Calculated properties

We ran HSE06+D3(BJ) on Y2S2Se in R-3m and found that its volume is 25.1 Å³/atom.
When trigonal Al3Ga3Te2SeS3 in P31m is calculated with r²SCAN+D3(BJ), the volume is 25.2 Å³/atom.
When tetragonal Zn2CuPd3 in P4/mmm is calculated with HSE06 hybrid DFT, the volume is 13.9 Å³/atom.
When monoclinic AgCoTe4 in P2/m (1 GPa) is calculated with r²SCAN+SOC, the volume is 25.3 Å³/atom.
When hexagonal SrNaP in P-62m is calculated with DFT (PBEsol), the volume is 24.8 Å³/atom.
We ran MACE-MPA-0 (machine-learned potential) on tetragonal HgNaSbSe4 in I-4 (remark: doubtful: it relaxed to a cell whose proportions differ from the given one's by over 8%) and found that its volume is 34.2 Å³/atom.
When tetragonal ZrSrO2S in P4mm is calculated with SevenNet-l3i5 (machine-learned potential), the volume is 19.1 Å³/atom.
When IrPdSi in F-43m is calculated with r2SCAN meta-GGA, the volume is 14.8 Å³/atom.
When hexagonal SnAuBa in P6_3/mmc is calculated with DFT-LDA, the volume is 29.8 Å³/atom.
We ran DFT-LDA on RbLi2ScAs2 in P-3m1 and found that its volume is 21.1 Å³/atom.
When Cs2LiScCl6 in P-3m1 is calculated with PET-OMat-S (machine-learned potential), the volume is 30.2 Å³/atom. When Cs2LiScCl6 (R-3m) is measured, the volume is 27.66 Å³/atom (diffraction).
When rhombohedral Ga4In3P6As in R3m ((0001) in-plane biaxial strain of +3%) is calculated with HSE06 hybrid DFT, the volume is 24.1 Å³/atom.
We ran r2SCAN meta-GGA on Sc2ZrIn in P4/mmm (-2% biaxial strain in the (001) plane) and found that its volume is 22.9 Å³/atom.
We ran HSE06 hybrid DFT on hexagonal CdLaMg2P3 in P6_3/mmc and found that its volume is 23.9 Å³/atom.
We ran r²SCAN+D3(BJ)-ATM on monoclinic Ba4SiGeS4Se4 in Pm ([010] axis strained uniaxially by +0.75%) and found that its volume is 28.9 Å³/atom.
We ran MACE-MPA-0 (machine-learned potential) on hexagonal SnNi3 ([1-100] axis strained uniaxially by +2.4%) and found that its volume is 13.0 Å³/atom. Experimentally, unstrained SnNi3 (P63/mmc) has a volume of 12.89 Å³/atom (diffraction).